Simulation summary

[r2SCANh] chalcopyrite silver gallium telluride: calculated E_g = 1.29 eV [measured: band gap = 1.15 eV]
[rVV10] sodium tantalum oxide (Na₂Ta₄O₁₁) in R3̄c, rhombohedral: calculated E_g = 3.47 eV [measured: band gap = 4.3 eV (powder)]
[DD-RSH-CAM with spin-orbit coupling] orthorhombic zinc monoarsenide, r2SCAN-optimized structure: calculated E_g = 0.85 eV [measured: band gap = 0.9 eV (diffuse reflectance)]
[B3LYP] Li2MoO3(TeO3) in P21/c, on the r2SCAN structure: calculated E_g = 4.63 eV
[HSE06 with spin-orbit coupling] Mg₂Si (magnesium silicide) in Fm3̄m, cubic, r2SCAN-optimized structure: calculated E_g = 0.55 eV [measured: band gap = 0.78 eV (optical indirect gap)]
[HSEsol] Ru-Ga compound RuGa₂ in Fddd, orthorhombic: calculated E_g = 0.59 eV [measured: optical gap = 0.85 eV (298 K)]
[BLYP] kesterite copper zinc germanium sulfide: calculated E_g = 0.19 eV [measured: band gap = 2.25 eV (single crystal, spectroscopic ellipsometry at room temperature)]
[G0W0@r2SCAN, plus r2SCAN's shift by spin-orbit coupling] AlSb in F-43m, on the r2SCAN+rVV10 structure: calculated E_g = 1.78 eV [measured: band gap = 1.6 eV (300 K)]
[DD-r2SCANH with spin-orbit coupling] Zn₂GeO₄ (zinc germanate) in R3̄, rhombohedral, r2SCAN-optimized structure: calculated E_g = 5.67 eV [measured: band gap = 4.68 eV]
[HSE06] zinc chromium selenide (ZnCr₂Se₄) in Fd3̄m, cubic, r2SCAN-optimized structure: calculated E_g = 1.17 eV [measured: optical gap = 1.28 eV (spinel, optical measurement)]
[revPBE] CaNb2O6 in Pbcn: calculated E_g = 3.76 eV
[G0W0@r2SCAN, plus r2SCAN's shift by spin-orbit coupling] K₂ReH₉ (potassium nonahydridorhenate) in P6̄2m, hexagonal, r2SCAN-optimized structure: calculated E_g = 7.81 eV
[HLE17] Li(H2SeO3)(HSeO3) in Pc, on the r2SCAN structure: calculated E_g = 4.94 eV [measured: optical gap = 4.9 eV (single crystal, 293 K, optical absorption edge)]
[HISS] fluorite thorium dioxide, r2SCAN-optimized structure: calculated E_g = 6.88 eV [measured: band gap = 5.4 eV (fluorite (cubic), single crystal, spectroscopic ellipsometry)]
[B3LYP] europium magnesium antimonide (EuMg₂Sb₂) in P3̄m1, trigonal: calculated E_g = 1.76 eV
[AM05] 1T-vanadium diselenide (remark: it relaxed far from the starting structure): calculated E_g = 0.00 eV
[HSE06] Ca₃Al₂Si₃O₁₂ in Ia3̄d, cubic: calculated E_g = 7.06 eV
[optB86b-vdW] cotunnite-type lead bromide: calculated E_g = 3.05 eV [measured: band gap = 4.1 eV (8 K, two-photon excitation spectroscopy)]
[HSE06] portlandite (calcium hydroxide): calculated E_g = 5.89 eV
[mTASK] triclinic ruthenium tetraphosphide, r2SCAN-optimized structure: calculated E_g = 1.62 eV [measured: band gap = 0.64 eV (h, triclinic, powder, 400 to 550 K, thermal gap, twice the resistivity activation energy, resistivity vs temperature)]
[HSE06] fluorite cadmium fluoride: calculated E_g = 5.14 eV [measured: band gap = 8.0 eV (approximate value)]
[HSE06+D3] cesium copper sulfide (CsCuS₆) in P1̄, triclinic: calculated E_g = 1.93 eV [measured: band gap = 2.2 eV]
[rev-vdW-DF2] cubic gallium nitride: calculated E_g = 1.61 eV [measured: band gap = 3.23 eV (β, 300 K, direct)]
[revPBE+D3] BaV₂O₅(SeO₃) in Pnma, orthorhombic: calculated E_g = 1.86 eV [measured: band gap = 2.13 eV (powder, UV-vis diffuse reflectance)]
[HSE06 with spin-orbit coupling] chalcopyrite copper gallium sulfide in I4̄2d, tetragonal, r2SCAN-optimized structure: calculated E_g = 2.14 eV [measured: band gap = 2.5 eV (chalcopyrite, 298 K, direct)]
[revPBE+D3] monoclinic zinc tungstate: calculated E_g = 2.92 eV
[LC-ωPBE] Ag₂In₂GeSe₆ in Cc, monoclinic, at the r2SCAN+rVV10 geometry: calculated E_g = 5.94 eV [measured: band gap = 1.62 eV (100 K, optical absorption edge)]
[G0W0@HSE06] cesium mercury selenide (Cs₂HgSe₂) in Pbam, orthorhombic, at the r2SCAN+rVV10 geometry: calculated E_g = 3.92 eV [measured: optical gap = 3.0 eV (at an unstated temperature, by diffuse reflectance, on a powder)]
[r²SCAN] Cs2PdSe8 in I41/acd: calculated E_g = 1.44 eV
[rVV10] NdPO4 in P21/c (remark: 4f levels left out): calculated E_g = 5.60 eV
[r2SCAN with spin-orbit coupling] KNb₃O₈ (potassium triniobate) in Cmcm, orthorhombic, r2SCAN-optimized structure: calculated E_g = 3.11 eV [measured: band gap = 3.7 eV (powder)]
[QSGW] zinc-blende aluminum phosphide, r2SCAN-optimized structure: calculated E_g = 2.99 eV [measured: band gap = 2.45 eV (zincblende, 298 K, indirect)]